C6H12N2O8 (P21/c): theory against experiment

Volume
- calculated, r²SCAN+rVV10: 8.96 Å³/atom
- lab: 9.44 Å³/atom (300 K, diffraction)
- lab: 9.42 Å³/atom (300 K, diffraction)